Computed values

r2SCAN+rVV10 gives a two-dimensional (2D) nanosheet of S4 Sn1 Zr1 (P2/m, no. 10) (number of layers: 2) an ionization potential of 6.94 eV.
TPSS predicts that an ordered ZnS$_{0.5}$Se$_{0.5}$(11-20) slab (R3m, no. 160) (3.9 Å thick film) has an ionization potential of 5.94 eV.
GGA-PBE gives the (001) surface of TiGe2O6 (C2) (5.8 Å film) an ionization potential of 7.14 eV.
GGA-PBEsol gives the (100) surface of Ga2Al2P3Cl3 (C2) (5.1 Å film) an ionization potential of 5.30 eV.
HSE06@PBE predicts that a sheet of Sb2Se3 (Pnma) (3 layers) has an ionization potential of 5.26 eV. Experiment gives Sb2Se3 (orthorhombic, Pbnm setting, Pnma) an ionisation energy of 5.13 eV ((100) face, XPS valence band edge and secondary electron cut-off).
LDA predicts that an ordered Zr$_{0.5}$Ti$_{0.5}$O$_2$(010) slab (Pc, no. 7) (14.9 Å thick film) has an ionization potential of 7.49 eV.
BLYP gives a two-dimensional (2D) nanosheet of Mo1 S1 Se1 (C2/m, no. 12) (number of layers: 2) an ionization potential of 4.86 eV.
optB88-vdW predicts that a two-dimensional (2D) nanosheet of As1 B1 (P6$_3$/mmc, no. 194) (number of layers: 3) has an ionization potential of 5.15 eV.
PBE+D3(BJ) predicts that a two-dimensional (2D) nanosheet of Hf2 Se6 Zr1 (C2/m, no. 12) (number of layers: 2) has an ionization potential of 5.45 eV.
HSE06 predicts that a two-dimensional (2D) nanosheet of Fe1 H4 Mn1 O4 (P2/m, no. 10) (1-layer) (remark: not the ground state) has an ionization potential of 2.80 eV.
GGA-PBE gives a Ca1 O6 Ta2(100) slab (P4$_2$/mnm, no. 136) (7.4 Å thick film) an ionization potential of 7.63 eV.
LAK predicts that the (010) surface of Al2InGa3Sb6 (Cm) (13.1 Å film) has an ionization potential of 4.78 eV.